DFT results

PBEsol gives Ti₂GaN MAX phase(101̄0) (d_slab = 10.3 Å) a computed Eg of 0.00 eV. r2SCAN predicts that a neutral Ti vacancy (next to 6 N) in Ti4NbCN4 (space group I4/mmm) (50-atom cell) has an average nearest-neighbor outward relaxation at the defect site of 0.078 Å and a largest displacement magnitude among host-lattice atoms of 0.131 Å. r2SCAN gives Co substituting for Hf in HfO2 (space group P42/nmc) (25% Co) a total magnetization of the cell of 5 Bohr magnetons and a largest atomic spin magnetic moment of 3.157 Bohr magnetons. HSE06 predicts that monoclinic red lead (space group No. 14) has a computed Eg of 3.00 eV. Experimentally, Pb3O4 (red lead, P42/mbc) has a band gap of 2.14 eV. TM predicts that a neutral Ni vacancy (site 2 of 3) in PdNi3Se6 (space group R3) (30-atom cell, from the pure elements) (remark: doubtful: it includes the strain energy of another functional's geometry) has a defect formation energy of 1.27 eV. r2SCAN+D4 gives the (311) surface of Cu2O (space group Pn-3m) (5.1 Å film) (remark: doubtful: it includes the strain energy of another functional's geometry) an E_surf of 0.95 J/m2. r2SCAN predicts that Cl_Se (next to 1 Mn, 1 Nb and 2 V) in triclinic NbVMnSe₄ (space group No. 1) (1 out of 16) has a spin polarization around the Fermi energy of 31.08 %, a total magnetization of the cell of 2.983 Bohr magnetons and a largest atomic spin magnetic moment of 4.359 Bohr magnetons. HSE06 gives the (100) surface of CsHO (space group Pnma) (6.6 Å film) an IP of 4.47 eV. HSE06 predicts that N_O (next to 4 Mg and 2 Zn) in monoclinic ordered Mg₀.₅Zn₀.₅O (space group No. 10) (1 out of 16) has a computed widest gap in the density of states around EF of 2.473 eV, a computed occupied-unoccupied gap of 0.000 eV, a total magnetization of the cell of 1 Bohr magnetons and a largest atomic spin magnetic moment of 0.461 Bohr magnetons. In the lab, Mg0.5Zn0.5O (alloy, P63mc) shows a band gap of 4.5 eV (film). MACE-MPA-0 (machine-learned potential) gives LaCuNiGe2 (space group P4/nmm) an elastic tensor component C44 of 56.91 GPa, a ν (Hill average) of 0.280, a longitudinal acoustic velocity (polycrystalline average) of 4.516 km s⁻¹, a polycrystalline transverse sound velocity of 2.498 km s⁻¹ and an elastic Debye temperature θD of 316.6 K. PBEsol gives Liᵢ⁰ in rhombohedral BiCrF₆ (space group No. 148) (supercell size: 32 atoms) a total magnetization of the cell of 13 Bohr magnetons and a largest atomic spin magnetic moment of 2.679 Bohr magnetons. BEEF-vdW gives a sheet of HfTaS3Se a computed widest gap in the density of states around EF of 0.217 eV and a computed occupied-unoccupied gap of 0.000 eV. PET-MAD-S 1.6 (machine-learned potential) predicts that Sc4InBiN2 (space group P-6m2) (remark: without LO-TO splitting) has a top zone-centre optical mode of 442 1/cm. revTPSS predicts that monoclinic LaBi₃In₄O₁₂ (space group No. 6) (remark: doubtful) has a reciprocal of the direction-averaged inverse hole effective mass of 3.056 m0. r2SCAN predicts that MnCuO2 (space group I4122) has a ρ of 5.546 g/cm³, an average nearest-neighbor distance ⟨dNN⟩ of 1.934 Å, a cell parameter a of 4.160 Å, a lattice parameter c of 10.41 Å, an average bond length from Cu to its 4 closest atoms of 2.032 Å and an average bond length from Mn to its 4 closest atoms of 1.902 Å. Experimentally, MnCuO2 (crednerite, C2/m) has a density of 5.3 g/cm³. PBEsol gives the (11-20) surface of TiBiSe2 (space group P-6m2) (3.5 Å film) an E_surf of 0.70 J/m2.